crystal  space group  case  method  remark  result  experiment
tetragonal RuCuAl$_{2}$ (110) surface  No. 123  8.6 Å film  r²SCAN  -  work function 4.81 eV  -
wurtzite ZnS (10$\bar{1}$0) surface  No. 186  9.8 Å film  GGA-PBE  doubtful: it includes the strain energy of another functional's geometry  γ$_{surf}$ 0.47 J/m2  -
orthorhombic IrPtSi$_{2}$  No. 26  -  DFT-LDA  doubtful: it includes the strain energy of another functional's geometry  ΔH$_{f}$ -0.78 eV atom⁻¹  -
orthorhombic CsO$_{3}$Cl (100) surface  No. 31  13.1 Å film  HSE06@PBE  -  theoretical VBM–CBM gap 6.55 eV  -
orthorhombic InCl  No. 63  -  PET-OMAD-S (machine-learned potential)  -  atomic volume 27.7 Å3/atom  InCl (P213): volume 29.56 Å³/atom (diffraction)
orthorhombic BiSeI  No. 62  -  LDA (VWN)  -  theoretical largest energy gap near the Fermi level 1.335 eV; theoretical electronic gap between occupied and empty levels 1.335 eV  band gap 1.29 eV (powder, diffuse reflectance)
tetragonal BaPt$_{2}$S$_{3}$  No. 92  -  GGA-PBE  -  ΔH$_{f}$ -0.99 eV atom⁻¹  -
monoclinic Rh<sub>4</sub>SrBaGe<sub>4</sub>  C2/m  (010) facet, t<sub>film</sub> = 4.2 Å  GGA-PBEsol  -  average nearest-neighbor distance 2.540 angstrom; film thickness (nucleus to nucleus) 2.296 angstrom; minimum atomic pair distance r$_{min}$ 2.382 angstrom  -
Sb2Se3  Pnma  sheet, 3 layers  PET-MAD-S 1.6+D3(BJ) (machine-learned potential)  -  cleavage energy 0.43 J/m2  -
Cs2AuCuO2  C2/m  Zn substituting for Cu, 1 in 6  r²SCAN  doubtful: the moment doesn't fit the electron count, so bands are partly filled on this k-mesh  net spin magnetization integrated over the cell 0.500 μB; largest local magnetic moment (spin contribution) 0.053 μB  -
trigonal MoSSe  No. 156  neutral point defect V$_{Se}$ (site 3 of 4), 36-atom cell, from the pure elements  SevenNet-l3i5+D3(BJ) (machine-learned potential)  -  formation energy E$_{f}$ 2.27 eV  -
monoclinic Sc$_{2}$TiSiO$_{7}$  No. 8  -  GGA-PBE  -  minimum atomic pair distance r$_{min}$ 1.636 angstrom  -
Si2N2O  -  (110) film, about 9 Å thick  HSE06@PBE  -  E$_{vac}$ − E$_{CBM}$ 2.53 eV  -
MnPS3  C2/m  sheet, 2 layers  rev-vdW-DF2  not the ground state  theoretical VBM–CBM gap 0.00 eV  bulk MnPS3 (C2/m): optical gap 2.94 eV (with localised transitions between d levels at lower energies, at 5 K)
RuNi3N  C2/m  (010) surface, 11.8 Å film  r2SCAN+rVV10  -  theoretical VBM–CBM gap 0.00 eV  -
SbSe3  P4/mmm  (100) surface, 5.8 Å film  GGA-PBEsol  -  average nearest-neighbor distance 2.463 angstrom; film thickness (nucleus to nucleus) 5.786 angstrom; minimum atomic pair distance r$_{min}$ 2.286 angstrom  -
Ag2CuSn  P21/m  (100) surface, 14.6 Å film  r2SCAN+SOC  -  theoretical VBM–CBM gap 0.00 eV  -
trigonal PbAs$_{2}$O$_{6}$  No. 162  point defect Ge$_{As}$, 1 in 6  r²SCAN  -  lattice constant a 4.927 angstrom; lattice constant c 5.322 angstrom; average distance from the impurity site to the 6 nearest atoms 1.899 angstrom; relative change in volume per atom -2.345 %  -
Sb2S3  C2/m  sheet, 3 layers  PBE+D3(BJ)  -  average nearest-neighbor distance 2.510 angstrom; vertical distance between the top and bottom atoms 24.57 angstrom; average layer spacing d$_{avg}$ 8.978 angstrom  -
Bi2InSbTe6  Cm  sheet, 2 layers  r2SCAN+D4  doubtful  ionization energy 5.18 eV  -
monoclinic CuGaW$_{2}$O$_{8}$  No. 3  neutral point defect V$_{W}$ (6-fold site), 24-atom cell  GGA-PBE  -  net spin magnetization integrated over the cell 2 μB; largest local magnetic moment (spin contribution) 0.461 μB  -
monoclinic HfCl$_{4}$  No. 13  -  r2SCAN+rVV10  -  bulk modulus B$_{0}$ 14 GPa  -
PdTiMoS₆  #8  antimony-for-sulfur substitution (SbS) (site 1 of 6), 1 out of 30  optB88-vdW  doubtful: it includes the strain energy of another functional's geometry  substitution energy 1.29 eV  -
rhombohedral Mo$_{4}$AlCrN$_{6}$  No. 146  -  PET-OMat-S (machine-learned potential)  doubtful: the cell and its end members may not have kept one structure  mixing energy relative to Mo$_{2}$CrN$_{3}$ and Mo$_{2}$AlN$_{3}$ in the R32 structure -0.712 meV/atom  -